Simulation summary

formula, space group, case, theory, result, experiment
HfZr3STe7, "P3m1, No. 156", 1.5 GPa, HSE06+D3(BJ), calculated band gap Eg 0.0 eV, -
chalcopyrite silver indium selenide, -, ε_biax = +0.5% in the (110) plane, r2SCAN meta-GGA, mean atomic volume 28 Å³ per atom, unstrained AgInSe2 (I-42d): volume 27.27 Å³/atom (diffraction)
NbMo2Se2Te4, P3m1, -, optPBE-vdW, density of states N(E) averaged over approximately EF ± 0.2 eV 0.586 states/eV per atom, -
BaCdPt, "P4/nmm, No. 129", -, BLYP, mean atomic volume 29 Å³ per atom, -